- Rb2ZrF6 (P-3m1): DD-r2SCANH with spin-orbit coupling excess of the least direct gap over the band gap by DD-r2SCANH 0.00 eV
- Co3 Mn1 Y2 (Pmna, orthorhombic): r2SCAN meta-GGA largest atomic moment 3.34 μB, magnetisation 0.75 T, size of the spin polarisation at Fermi level 41 %, lead of parallel spins over the best other order 75 meV per magnetic atom
- O4 S1 Zn1 (Pc, monoclinic): DFT (PBE) magnetic moment 0.00 μB/atom
- Rh1 S1 Sn1 (P2₁/c, monoclinic): r2SCAN+rVV10 shear modulus 75 GPa, Young's modulus 189 GPa
- Ba1 Nb2 O6 (P4/mmm, tetragonal): r2SCAN meta-GGA volume 14.2 Å³/atom [measured: Ba1 Nb2 O6 (P21/c): volume = 13.86 Å³/atom (diffraction)]
- Au1 O2 Sc1 (P6₃/mmc, hexagonal): DFT (PBE) density 8.05 g/cm³, cohesive energy 5.57 eV/atom
- Be3 O4 Sr1 (P6̄2c, hexagonal): an optimally tuned hybrid with spin-orbit coupling computed band gap 7.18 eV
- Ti2NiRuSb2 (I-42d): DFT (PBE) magnetic moment 0.00 μB/atom
- B4 Ir2 Rh3 Y2 (Fmmm, orthorhombic): r2SCAN meta-GGA density 10.16 g/cm³, cohesive energy 6.57 eV/atom, states at Fermi level 0.29 per eV per atom
- Ge2 Hf4 Te3 (P6₃/mmc, hexagonal): r2SCAN+rVV10 density 9.56 g/cm³, energy above competing phases 64 meV/atom, cohesive energy 5.53 eV/atom, states at Fermi level 0.61 per eV per atom
- Li1 O4 Rh1 Ti1 (Pm, monoclinic): r2SCAN meta-GGA formation energy -2.25 eV/atom
- Cs1 H1 (Cmcm, orthorhombic): r2SCAN+rVV10 magnetic moment 0.00 μB/atom